Compound; Symmetry; System; Method; Remark; Result; lab value
SnGeSi6; P-42m; -; MACE-MPA-0 (machine-learned potential); -; formation energy 0.1 eV/atom; -
ScGa2Al3N6; No. 156; -; PET-OMAD-S (machine-learned potential); -; elastic modulus C44 60.08 GPa; -
CoCu; No. 156; biaxially strained by -0.5% in the (0001) plane; PET-OMat-S (machine-learned potential); -; "ΔE vs. the undeformed cell 0.672 meV/atom; average of the two in-plane principal stresses (tension taken as positive) -1.930 GPa"; -
ordered ZnS0.5Se0.5; No. 160; -; SevenNet-l3i5 (machine-learned potential); -; E − E(P3m1) -1.42 meV/atom; -
ordered CoSi0.25Ge0.75; No. 6; constrained to the Pt4SiGe3 lattice; DFT (PBEsol); -; "average nearest-neighbor distance 2.434 angstrom; average distance from the Co site to its 10 nearest neighbors 2.737 angstrom"; -
Ag4CuAuIn2; Pmm2; -; WC; doubtful: it includes the strain energy of another functional's geometry; formation energy 0.0 eV/atom; -
SnScSbSe4; -; ultrathin sheet; DFT (PBE); doubtful; electron affinity (EA) 4.1 eV; -
InTe; No. 160; -; MACE-MPA-0+D3(BJ) (machine-learned potential); -; formation energy -0.3 eV/atom; InTe (I4/mcm): formation enthalpy -71.2 kJ/mol, or -0.369 eV/atom (298.15 K, direct synthesis in a calorimetric bomb)